Compound; Symmetry; System; experiment; Theory; V/N [A^3/atom]
Sc3C2; R-3c; -; -; r²SCAN; 15.2
SrBi2O4; C2/m; +2% uniaxial strain along [001]; -; rVV10; 18.8
AlAuS2; C2/c; -0.75% biaxial strain in the (001) plane; -; PBEsol; 18.4
Nb4Zr; R-3m; -; -; LDA; 18.1
Al3InAs2Sb2; R3m; +1.5% biaxial strain in the (0001) plane; -; r²SCAN; 28.1
CaSrO2; I41/amd; -; -; r²SCAN; 15.5
IrLiS2; R-3m; -; -; MACE-MPA-0 (machine-learned potential); 16.5
Ta2Te3Se; P-3m1; -; -; r2SCAN+D3(BJ); 26.1
L12 Au3Pd; Pm-3m; -; -; r²SCAN; 16.8
HgZnS2; Pmn21; +1.5% biaxial strain in the (001) plane; -; r²SCAN; 23.7
Co3AlGe2; P6/mmm; -; -; MACE-MPA-0 (machine-learned potential); 13.8
L21 AlRu2Nb; -; +0.5% uniaxial strain along [111]; unstrained AlRu2Nb (Fm-3m): volume = 14.43 Å³/atom (diffraction); r2SCAN+rVV10; 14.5